{"compound": "BeZn3S2Se2", "space_group": "#35", "system": "+1% (001) biaxial strain", "method": "DFT (r2SCAN)", "low-frequency dielectric constant": 8.8}
{"compound": "PdIn2", "space_group": "I4/mcm", "system": "-0.8% biaxial strain in the (100) plane", "method": "DFT (r2SCAN)", "min. optical phonon freq. at Γ (imag. as negative) [cm^-1]": 73.03}
{"compound": "IrPdCuGa", "space_group": "#216", "method": "DFT (PBEsol)", "ρ(300 K) [uOhm cm]": 5.0}
{"compound": "Nb4B2SnAs", "space_group": "P-6m2", "method": "DFT (r2SCAN)", "unit-cell parameter a [Å]": 3.349, "c-axis length [Å]": 12.92, "crystal density [g/cc]": 7.764, "average nearest-neighbour interatomic distance [Å]": 2.407}
{"compound": "NaLi2MoF6", "space_group": "#148", "system": "[0001] axis strained uniaxially by +3%", "method": "DFT (PBEsol)", "largest single-site spin moment (m_max) [μB]": 1.924, "strain energy [meV/atom]": 2.622, "applied uniaxial stress (σ > 0 for tension) [GPa]": 2.420}
{"compound": "ZnAgVO4", "space_group": "#82", "method": "DFT (r2SCAN)", "remark": "doubtful", "electron band mass [mₑ]": 2.10}
{"compound": "TiMo3Se2Te6", "space_group": "#156", "system": "[1-100] axis strained uniaxially by +2%", "method": "r2SCAN+rVV10", "remark": "without LO-TO splitting", "highest-frequency Γ mode without LO–TO splitting [cm^-1]": 321}
{"compound": "SrMg2Bi2", "space_group": "#164", "method": "DFT (PBEsol)", "Hill-averaged shear modulus GH [GPa]": 23.65, "Young's modulus (Voigt–Reuss–Hill average) [GPa]": 58.36, "elastic stiffness c11 [GPa]": 70.30, "elastic stiffness c12 [GPa]": 23.33, "elastic stiffness c13 [GPa]": 20.48}
{"compound": "ordered In0.5Ga0.5Bi", "space_group": "#115", "method": "DFT (r2SCAN)", "crystal density [g/cc]": 7.095, "average nearest-neighbour interatomic distance [Å]": 2.810, "unit-cell parameter a [Å]": 4.629, "c-axis length [Å]": 6.581, "avg. NN distance at the Bi site (4 neighbors) [Å]": 2.841}
{"compound": "ScSnSbTe4", "space_group": "#160", "system": "[0001] axis strained uniaxially by -2%", "method": "r2SCAN+rVV10", "strain energy [meV/atom]": 1.764, "applied uniaxial stress (σ > 0 for tension) [GPa]": -0.921}
{"compound": "Li3Mg2BiO6", "space_group": "#12", "method": "DFT (PBEsol)", "volume per atom [Å³ per atom]": 10.0}
{"compound": "BaSrAgBi", "space_group": "#216", "system": "+1.5% (111) biaxial strain", "method": "hybrid DFT (HSE06)", "min. optical phonon freq. at Γ (imag. as negative) [cm^-1]": 49.41}
{"compound": "AlGeO3", "space_group": "P-31m", "method": "DFT (PBEsol)", "K0 [GPa]": 136}
{"compound": "YbCo2", "space_group": "#227", "method": "DFT (r2SCAN)", "volume per atom [Å³ per atom]": 15.0, "experimental value": "volume 15.04 Å³/atom (diffraction)"}
{"compound": "ordered Ga0.5Al0.5Se", "space_group": "#187", "method": "PET-OMAD-S+D3(BJ) (machine-learned potential)", "E_f [eV per atom]": -0.56}
{"compound": "Sc2InY2N5", "space_group": "#107", "method": "DFT (LDA)", "remark": "doubtful: it includes the strain energy of another functional's geometry", "E_f [eV per atom]": -1.75}
{"compound": "YTiRh2", "space_group": "#123", "method": "hybrid DFT (HSE06)", "volume per atom [Å³ per atom]": 17.1}
{"compound": "Cu5SnSb", "space_group": "#123", "method": "DFT (PBEsol)", "E_f [eV per atom]": 0.10}
{"compound": "Ga3NAs2", "space_group": "#156", "method": "DFT (LDA)", "density of states within about 0.2 eV of the Fermi energy [states/eV per atom]": 0.098}
{"compound": "AgLiAl2Se4", "space_group": "#82", "method": "DFT (PBEsol)", "low-frequency dielectric constant": 8.4}
{"compound": "BaSrCu3O5", "space_group": "#38", "method": "hybrid DFT (HSE06)", "volume per atom [Å³ per atom]": 14.1}
{"compound": "Sr2CuO2Cl", "space_group": "#166", "method": "DFT (PBEsol)", "E_f [eV per atom]": -2.21}
{"compound": "NiPd2In3", "space_group": "#164", "system": "using the Pd2PtIn3 cell parameters", "method": "DFT (r2SCAN)", "min. optical phonon freq. at Γ (imag. as negative) [cm^-1]": 44.09}
{"compound": "ordered Zr0.5Ti0.5Te2", "space_group": "#10", "system": "-3% axial strain along [001] at fixed cross-section", "method": "r2SCAN+D3(BJ)", "average nearest-neighbour interatomic distance [Å]": 2.789, "shortest bond length from Zr to its first coordination sphere [Å]": 2.840, "maximum distance from Zr to its first-shell neighbors [Å]": 2.872}